Simulation summary

Q: What does vdW-DF3-opt1 give for rhombohedral FGeH6N in R3m (remark: without LO-TO splitting)?
A: The top optical phonon is 2869 cm⁻¹.

Q: What does SevenNet-0 (machine-learned potential) give for monoclinic Cu2MnSeSnTe3 in Cm (remark: without LO-TO splitting)?
A: The top optical phonon is 201 cm⁻¹.

Task: estimate the PBEsol result for orthorhombic NbSi4TiW2 in Pmm2 (remark: without LO-TO splitting).
Answer: top optical phonon 427 cm⁻¹

Q: What does r2SCAN+D3(BJ) give for YAl3O6 in R3 (+2.25% uniaxial strain along [0001]) (remark: without LO-TO splitting)?
A: The top optical phonon is 765 cm⁻¹.

Task: estimate the r2SCAN result for tetragonal Al2AsInP2 in I-4m2 (uniaxial strain ∥ [110]: -3.6%) (remark: without LO-TO splitting).
Answer: top optical phonon 438 cm⁻¹

Q: What does PET-OMat-S (machine-learned potential) give for tetragonal In2Se4Zn in P-42m (+1% equibiaxial strain in (001)) (remark: without LO-TO splitting)?
A: The top optical phonon is 198 cm⁻¹.

Q: What does r2SCAN give for TaNb2Cu6In3 in Cmmm (remark: without LO-TO splitting)?
A: The top optical phonon is 217 cm⁻¹.

Task: estimate the PET-OMAD-S (machine-learned potential) result for orthorhombic Al4MoPt2W in Pmmm (remark: without LO-TO splitting).
Answer: top optical phonon 360 cm⁻¹

Task: estimate the r2SCAN result for monoclinic HgLi2SeSnTe3 in Cm (uniaxial strain ∥ [010]: +2.4%) (remark: without LO-TO splitting).
Answer: top optical phonon 348 cm⁻¹

Q: What does MACE-MPA-0 (machine-learned potential) give for hexagonal CuSn in P6/mmm (remark: without LO-TO splitting)?
A: The top optical phonon is 188 cm⁻¹.

Task: estimate the PBEsol result for La3In2 in Immm (-3.6% biaxial strain in the (010) plane, other dimensions held) (remark: without LO-TO splitting).
Answer: top optical phonon 174 cm⁻¹

Q: What does PBEsol+D3 give for ε-In2S3 (remark: without LO-TO splitting)?
A: The top optical phonon is 350 cm⁻¹.
When In2S3 (tetragonal defect spinel, I41/amd) is measured, the highest zone-centre phonon is 367 cm⁻¹ (Raman scattering).

Task: estimate the HSE06 result for tetragonal CaPt2ScZn in I-4m2 (remark: without LO-TO splitting).
Answer: top optical phonon 259 cm⁻¹

Q: What does rVV10 give for monoclinic O8PtSSe in Cm (+0.8% equibiaxial strain in (010)) (remark: without LO-TO splitting)?
A: The top optical phonon is 1249 cm⁻¹.

Task: estimate the rVV10 result for rhombohedral ClH6IO2 in R3m (remark: without LO-TO splitting).
Answer: top optical phonon 2899 cm⁻¹

Q: What does MACE-MPA-0 (machine-learned potential) give for Co3Ga2Ge in Cmmm (remark: without LO-TO splitting)?
A: The top optical phonon is 243 cm⁻¹.